TcBr4 (Pbca): calculated and measured properties

Volume: measured: 28.38 Å³/atom (157 K, diffraction) | calculated: r²SCAN+rVV10 28.72 Å³/atom